DFT results

Hf8Ni4N(110) (Imma), without spin polarization / r2SCAN meta-GGA / surface formation energy 2.29 J/m2
SrSnS3 (Pnma) / strained cells' stresses (r²SCAN+rVV10) / longitudinal modulus used as AMSET input 104 GPa
zircon-type ThSiO4 / HSE06 hybrid DFT / formation energy from the elements -3.50 eV atom⁻¹; vs experimental value: formation enthalpy = -2118 kJ/mol, or -3.658 eV per atom (by oxide melt solution calorimetry)
BaLa3Te4 (R-3m) / r²SCAN+rVV10 / bulk modulus B 52 GPa
pyrite-type CdSe2 / AMSET without the carriers' screening of phonons (r²SCAN's bands fitted to HSE06's, with spin-orbit coupling) / relative contribution of polar optical phonons to hole scattering in the pure crystal at 600 K 97 % / thermoelectric power factor (PF) anisotropy ratio, best/worst axis, with hole doping optimized for the best axis (AMSET, T = 600 K) 1.0 / (S²σ)_max for hole doping along the highest-PF axis (AMSET, T = 600 K) 21.0 μW/(cm K²) / AMSET electrical conductivity at 600 K for a hole concentration of 10¹⁹ cm⁻³ 31 S/cm / AMSET-calculated mobility at 600 K for a hole concentration of 10¹⁹ cm⁻³ 19 cm²/(V s)
B3 BeTe / r²SCAN+rVV10 / max. AOFM for longitudinal acoustic waves 4.76 10⁻¹⁵ s³/kg / maximum Brillouin figure of merit n⁷p²/(ρv) 254 10⁻⁹ m² s/kg / pressure derivative of the average refractive index (dn/dP) 5.83 10⁻³ per GPa / largest stress-optical coefficient 18.5 per TPa
ordered Sn0.25Si0.75 (P-4m2) / r²SCAN with the gap of HSE06, with independent particles / imaginary part of the film's refractive index at 193 nm 2.78 / film refractive index at 193 nm 0.97 / absorber thickness for OD = 3 at λ = 193 nm 40 nm
Na2Ti6O13 (C2/m) / the Bethe-Salpeter equation (on r²SCAN's bands) / S1 exciton binding energy (BSE) 0.949 eV / exciton singlet–triplet splitting 132.8 meV / oscillator strength f of the lowest-energy bright exciton, maximized over light polarization 4.7 per nm³ / total oscillator strength per unit volume of the lowest-energy bright exciton 1.58 per nm³ / splitting between the lowest singlet and the first non-dark singlet 0.000 meV / energy of the first bright exciton relative to the lowest singlet exciton 0.000 meV
ordered ZnSe0.2S0.8 (I-4) / HSE06+D3 / formation energy from the elements -0.93 eV atom⁻¹
rock-salt NdSe (Fm-3m) / phonons alone in PBEsol, at 300 K / electron λ_mfp(300 K) 4.6 nm
AcAsO (P2221) / HSE06 hybrid DFT / calculated energy gap 1.09 eV
Ho3AsS2 (Immm) / r2SCAN meta-GGA / bulk modulus B 98 GPa
Cu2ZnSiS4 (Pmn2_1) / r2SCAN meta-GGA / max. principal κL (300 K, BTE, r2SCAN) 8.58 W/(m·K)
K2CeAg2S4 (C2/m) / a photodiode's simulation (drift-diffusion, with HSE06's gap and carriers and r²SCAN+rVV10's spectrum) (remark: for evenly absorbed light, since the calculation absorbs none) / photodiode 3 dB bandwidth 0.099 GHz / saturation photocurrent density 14.0 A/cm²
Al6Ge5 (R-3c) / HSE06 hybrid DFT / calculated energy gap 0.83 eV
Zr6FeTe2 (P-62m) / r²SCAN, from the optical spectrum / plasma frequency of the conduction electrons 2.68 eV
HfZnAl2 (P4/mmm) / r²SCAN+rVV10 / bulk modulus B 118 GPa
Li2Mg3Ti6O16 (P21) / r2SCAN meta-GGA / atomic volume 10.9 Å³/atom
YNi4Cu8(100) (I4/mmm), without spin polarization / r2SCAN meta-GGA / surface formation energy 1.76 J/m2
ordered Ta0.5Nb0.5C (R-3m) / the Boltzmann equation for a metal (r²SCAN, scaled by Ziman's formula, with PBEsol's spin-orbit correction) / resistivity due to phonon scattering at 77 K, calculated with Ziman's formula 3.25 μΩ·cm
Li4Ni3Mn5O16 (P2/m) / HSE06 hybrid DFT / largest local moment 2.62 μ_B / saturation magnetic polarisation Js 0.65 T
Ca2ZrO4 (Pbam) / HSE06 hybrid DFT / calculated smallest valence-to-conduction band separation at the same k-point 5.47 eV / calculated band gap in the presence of spin-orbit coupling 5.46 eV
ScNbRu2 (Fm-3m) / r2SCAN meta-GGA / net magnetic moment μ 0.00 Bohr magnetons per atom
Al2SiTe (Pna2_1) / r²SCAN+rVV10 / D_calc 3.32 g/cm3 / energy relative to competing phases 49 meV atom⁻¹ / E_coh 3.87 eV atom⁻¹
Ba2Si (Pnma) / Boltzmann equation in r²SCAN / coherence fraction κC/(κP + κC) at 300 K from r2SCAN BTE calculations 10.17 % / ratio of the largest to the smallest principal lattice thermal conductivity at 300 K calculated with r2SCAN 1.07 / lattice thermal conductivity along the least conductive direction at 300 K (r2SCAN) 1.02 W/(m·K) / mean phonon Γ/ω (r2SCAN, 300 K) 2.6 % / orientation-averaged phonon thermal conductivity at 300 K from r²SCAN Boltzmann transport calculations 1.05 W/(m·K)
Mg3Rh4Al (Im-3m) / r2SCAN meta-GGA / bulk modulus B 150 GPa
B27 TiSi, start: r²SCAN / G0W0 from r²SCAN / G0W0 quasiparticle weight at the Fermi level (r2SCAN starting point) 0.67 / band narrowing at EF from r2SCAN to G0W0 0.00 % / G0W0 occupied bandwidth (r2SCAN starting point) 6.16 eV
wurtzite GaN (P63mc) / HSE06 hybrid DFT / calculated smallest valence-to-conduction band separation at the same k-point 3.21 eV / D_calc 6.11 g/cm3 / energy relative to competing phases -554 meV atom⁻¹; vs experimental value: band gap = 3.4 eV (wurtzite, optical), density = 6.1 g/cm³ (298 K)
AgZn2AlS4 (I-42m) / r2SCAN meta-GGA / atomic volume 20.4 Å³/atom
Ag2CdSnTe4 (I-42m) / r2SCAN meta-GGA / max. principal κL (300 K, BTE, r2SCAN) 1.34 W/(m·K)
Sc2O (I4_1/amd), compare: mixture / RPBE against the same mixture relaxed again / energy above the competing-phase mixture (RPBE) 33 meV atom⁻¹
BiIn2GaS6 (P2_1/m) / r²SCAN+rVV10 / atomic volume 23.3 Å³/atom